## Sc3Fe7Co2 (space group #166)
r2SCAN + SOC results
magnetic anisotropy constant K: -0.22 MJ/m³
MAE: -0.026 meV per magnetic atom

## TlPr(SO4)2 (space group #148)
HSE06 results
remark: 4f levels left out
computed E_g (with SOC): 6.25 eV
computed direct band gap with SOC: 6.50 eV

## Li4Ba3Sn8 (space group C2/m)
r2SCAN + SOC results
remark: The undoped crystal's own electrons and holes change the coefficient by 10 μV/K or more up to 10²⁰ per cm³ at 300 K, up to 10²¹ at 600 K and up to 10²¹ at 900 K, and the second set's often at heavier doping and lower temperature too. Those values, of which some even have their sign reversed, hang on the overlap, and on giving electrons and holes the same relaxation time. r2SCAN can close a real gap. HSE06 gives these bands no gap
Seebeck coefficient α without doping (third most conductive axis, T = 300 K): -9 μV K⁻¹
Seebeck coefficient α without doping (third most conductive axis, T = 600 K): 1 μV K⁻¹

## SrSn3S4 (space group Pm), Gd on Sn's site, site 1a at 0.21 0 0.51, in the growth that favours it most
r2SCAN+rVV10 with HSE06 band edges results
remark: further charges may be stable
ΔH_f (E_F = E_VBM + E_g/2): 0.79 eV

## BaGa2GeSe6 (BGGSe) (space group #1)
r2SCAN+rVV10 results
root-mean-square displacement of Ba along one axis at 298 K: 0.156 angstrom
root-mean-square displacement of Ga along one axis at 298 K: 0.109 angstrom
root-mean-square displacement of Ge along one axis at 298 K: 0.103 angstrom
root-mean-square displacement of Se along one axis at 298 K: 0.114 angstrom

## ZrSiO4 (zirconium silicate) (space group #141), F–F complex (F_O–F_O)
r2SCAN results
remark: F_O–F_O(0) is lower with its parts further apart; the host may rearrange around F_O–F_O(0); the host may rearrange around F_O(-1)
E_b (F_O[-] + F_O[+] -> (F_O-F_O)[0], isolated defects minus complex): 0.76 eV

## amorphous Al0.9Ta0.1O1.6 on monolayer MoS2
r2SCAN results
remark: a learned potential made the glass; this method failed its lab check
density of the dielectric: 3.754 g/cm³
insulator's high-frequency relative permittivity ε_∞: 2.881

## NiAs-type chromium antimonide (space group #194)
r2SCAN + SOC results
magnetic anisotropy constant K: 1.82 MJ/m³
MAE: 0.48 meV per magnetic atom

## SrO2 (space group I4/mmm), electrons
HSE06 + SOC results
Seebeck coefficient at 900 K and a carrier concentration of 1e+18 cm⁻³: -590 μV K⁻¹
Seebeck coefficient at 900 K and a carrier concentration of 1e+19 cm⁻³: -393 μV K⁻¹
Seebeck coefficient at 900 K and a carrier concentration of 1e+20 cm⁻³: -204 μV K⁻¹
Seebeck coefficient at 900 K and a carrier concentration of 1e+21 cm⁻³: -97 μV K⁻¹

## Hf3SnO8 (space group #3), vacancy on the Hf sublattice (V_Hf), Wyckoff position 1a (0, 0, 0)
r2SCAN with HSE06 band edges results
number of unpaired electrons per defect of charge +4: 2

## CaZnOS (calcium zinc oxysulfide) (space group #186), valence-band holes
HSE06 + SOC results
Seebeck coefficient at 900 K and a carrier concentration of 1e+18 cm⁻³: 714 μV K⁻¹
Seebeck coefficient at 900 K and a carrier concentration of 1e+19 cm⁻³: 516 μV K⁻¹
Seebeck coefficient at 900 K and a carrier concentration of 1e+20 cm⁻³: 321 μV K⁻¹
Seebeck coefficient at 900 K and a carrier concentration of 1e+21 cm⁻³: 143 μV K⁻¹

## Y5Nb2O12 (space group #12)
r2SCAN shifted to the HSE06 gap results
α_direct at λ = 589 nm: 4.9 per μm

## Ni3Pt4Sb (space group I4/mmm)
r2SCAN + SOC results
platinum orbital moment m_orb for S ∥ c: 0.053 Bohr magnetons
m_orb(Pt) for M ∥ a: 0.051 Bohr magnetons

## Ba2BiSbO6(11-20) [R-3] on top of CuAlTe2(110) [I-42d]
r2SCAN+rVV10 with HSE06 band edges results
remark: this method missed its lab check
barrier height for electrons going from the substrate to the film: -0.09 eV

## Na3Mg(CO3)2Cl (space group Fd-3), at 300 K
r2SCAN results
four-phonon share of heat-carrying phonon scattering in per cent: 9

## Fe2ZnC (space group #166)
r2SCAN + SOC results
magnetic anisotropy constant K: -0.30 MJ/m³
MAE: -0.040 meV per magnetic atom

## NaCl-type samarium monosulfide, 4f states included as valence states
r2SCAN+U results
computed smallest valence-to-conduction band separation at the same k-point: 0.54 eV
expt.: smallest direct gap = 0.4 eV (black (divalent) phase, single crystal, 295 K, reflectivity with Kramers-Kronig transformation)

## AuAsO2 (space group #5)
r2SCAN+rVV10 results
√⟨u_a²⟩ of O at 298 K: 0.113 angstrom
rms displacement u_rms of O along [010] at T = 298 K: 0.156 angstrom
square root of the c-axis mean-square displacement (MSD) of O at 298 K: 0.152 angstrom

## MgMnHfS4 (space group #74)
r2SCAN + SOC results
manganese orbital moment m_orb for S ∥ c: 0.005 Bohr magnetons
Mn orbital magnetic moment (spin quantization axis along b): 0.004 Bohr magnetons

## Li2MgPaS4 (space group #119)
r2SCAN results
average partial charge on lithium by Bader partitioning: 0.91 e
average partial charge on magnesium by Bader partitioning: 1.71 e
average partial charge on protactinium by Bader partitioning: 2.24 e
average partial charge on sulfur by Bader partitioning: -1.44 e

## Sc5CoNi4 (space group #123)
r2SCAN + SOC results
magnetic anisotropy constant K: -0.026 MJ/m³
MAE: -0.025 meV per magnetic atom

## Ca6HfO8 (space group #225), N at the O position (N_O), Wyck. 24e, frac. coords 0.22 0 0, defect's lowest-energy growth limit
r2SCAN with HSE06 band edges results
defect formation energy ΔH_D,q (q = +2, E_F = E_V): 0.24 eV
defect formation energy ΔH_D,q (q = +1, E_F = E_V): 1.06 eV

## InPSe3S (space group #1)
r2SCAN+rVV10 results
root-mean-square displacement of In along one axis at 0 K: 0.043 angstrom
root-mean-square displacement of P along one axis at 0 K: 0.048 angstrom
root-mean-square displacement of Se along one axis at 0 K: 0.049 angstrom
root-mean-square displacement of S along one axis at 0 K: 0.058 angstrom

## MgCrB4 (space group #191)
r2SCAN results
Curie-Weiss temperature θ_CW: -718 K

## PtB (platinum monoboride) (space group #166)
r2SCAN results
platinum electric field gradient (V_zz): -33.0 ×10²¹ V/m²
EFG asymmetry (Pt): 0.00

## bilayer with BiTeCl on top of MoS2
r2SCAN+rVV10 with HSE06 band edges results
remark: this method failed a lab check: barrier for holes
barrier height for holes going from the bottom layer to the top layer: 0.920 eV

## LaIrZn11 (space group #12), 193Ir Mössbauer spectroscopy
r2SCAN results
Ir quadrupole splitting: -0.58 mm/s
iridium electric field gradient (V_zz): -3.77 ×10²¹ V/m²
EFG asymmetry (Ir): 0.20

## V2CSe (space group #194)
r2SCAN + SOC results
magnetic anisotropy constant K: 0.0013 MJ/m³
MAE: 0.0002 meV per magnetic atom

## MgMn2Au4Al (space group #123)
r2SCAN + SOC results
aluminum orbital moment m_orb for S ∥ c: 0.000 Bohr magnetons
m_orb(Al) for M ∥ a: -0.004 Bohr magnetons

## Cu(NO3)2 (space group P-1)
r2SCAN+rVV10 results
√⟨u_a²⟩ of O at 298 K: 0.102 angstrom
rms displacement u_rms of O along [010] at T = 298 K: 0.112 angstrom
square root of the c-axis mean-square displacement (MSD) of O at 298 K: 0.138 angstrom

## CaTa4O11 (space group P6322), electrons
HSE06 + SOC results
highest power factor normalised by the relaxation time at room temperature: 10 ×10¹⁰ W/(m K² s)

## Sc4Sb3 (space group C2/m)
r2SCAN results
Curie temperature: 123 K
Curie-Weiss temperature θ_CW: 177 K
bandwidth of spin-wave excitations: 286 meV
spin stiffness D: 330 meV Å²
exchange stiffness parameter: 1.1 pJ/m